Simulation summary

monoclinic dialuminum tritelluride [Cc], (010) surface, d_slab = 6.3 Å by r²SCAN → ionization potential 5.45 eV
rhombohedral InSnI3 [R-3], (11-20) surface, d_slab = 8.0 Å by EV93 → ionization potential 5.04 eV
K2CdSiTe4, (100) film, about 13 Å thick (on the ordered crystal's own axes), with S for the outermost Te by TASK → ionization potential 5.23 eV
tetragonal Mg2AgGaSe4 [I-42m], (100) surface, d_slab = 8.9 Å by PBEsol → ionization potential 5.87 eV
ZnBi2O4 [C2/m], (010) surface, 5.1 Å film by HSE06 → ionization potential 5.75 eV
K5HBr4 [I4/mmm], (100) surface, 9.2 Å film by optB88-vdW → ionization potential 4.24 eV
tetragonal Ag2ZnSiO4 [I-4], (100) surface, d_slab = 12.4 Å by LDA → ionization potential 6.48 eV
TaAsO5, (100) film, about 10 Å thick (on the ordered crystal's own axes) by MS0 → ionization potential 7.95 eV
monoclinic In3Al2P4As [C2], (100) surface, d_slab = 4.5 Å by r²SCAN → ionization potential 5.54 eV
tetragonal Mg5S4Se [I4/mmm], (100) surface, d_slab = 3.7 Å by HSE06 → ionization potential 5.68 eV
trigonal NaLiBe2As2 [P-3m1], (11-20) surface, d_slab = 7.6 Å by r²SCAN → ionization potential 4.60 eV
tetragonal Ba4CaF10 [I4/m], (101) surface, d_slab = 10.2 Å by HISS+SOC → ionization potential 9.22 eV
orthorhombic BaYNO [Pca2_1], (010) surface, d_slab = 8.4 Å by HSE06 → ionization potential 2.60 eV
monoclinic CdGa2GeO6 [C2/c], (001) surface, d_slab = 10.5 Å by PBEsol+D3(BJ) → ionization potential 6.95 eV
trigonal Al4PAs3 [P3m1], (11-20) surface, d_slab = 6.0 Å by r²SCAN+rVV10 → ionization potential 5.79 eV
tetragonal SrZn2P2 [I4/mmm], (100) surface, d_slab = 11.7 Å by PBEsol → ionization potential 3.70 eV; vs experiment: SrZn2P2 (P-3m1): ionisation energy 5 eV (powder, photoelectron yield spectroscopy)
In4S2Se3Te, neutral Se vacancy (V(Se)) (site 2 of 3) in a sheet, supercell size: 20 atoms by HSE06 (remark: doubtful) → ionization potential 6.42 eV
m-hafnium(IV) oxide, (100) surface, d_slab = 15.1 Å by r²SCAN → ionization potential 7.53 eV
orthorhombic lutetium scandium oxide [Pnma], (100) surface, d_slab = 11.3 Å by HSE12 → ionization potential 7.12 eV
MnGeO3 [C2/c], (001) surface, 7.7 Å film by HISS (remark: not the ground state) → ionization potential 6.87 eV
KAuCdS2 [P2/c], (010) surface, 21.4 Å film by SCAN+rVV10 → ionization potential 5.06 eV
Cu2HgSiS4 [I-42m], (100) surface, 13.5 Å film by HSEsol+SOC → ionization potential 6.37 eV
orthorhombic SrMg2O3 [Immm], (010) surface, d_slab = 4.1 Å by PBEsol+D3 → ionization potential 4.70 eV
rhombohedral PbBi2Po4 [R-3m], free-standing 2D crystal, 2-layer slab by LDA → ionization potential 4.65 eV
YBr3, neutral Br-on-Y antisite in a sheet, 32-atom cell by MS1 → ionization potential 6.93 eV
trigonal TiMo2SiC4 [P3m1], (11-20) surface, d_slab = 8.3 Å by r²SCAN → ionization potential 4.23 eV
monoclinic InAl2P2As [Cm], (010) surface, d_slab = 8.0 Å by HSE06 → ionization potential 5.99 eV
orthorhombic KGeNO [Pca2_1], (100) surface, d_slab = 5.7 Å by HISS+SOC → ionization potential 5.34 eV
Mg4ZnSe5 [R3m], (11-20) surface, 4.1 Å film by PBEsol → ionization potential 6.15 eV
Cu2SnBr6, neutral Br vacancy (V(Br)) in a sheet, supercell size: 36 atoms by r²SCAN+D3(BJ) → ionization potential 5.84 eV
trigonal Na2ThF6 [P-31m], (11-20) surface, d_slab = 11.3 Å by PBEsol → ionization potential 7.90 eV
suredaite (PbSnS3), (010) surface, d_slab = 3.9 Å by HSE06 → ionization potential 6.65 eV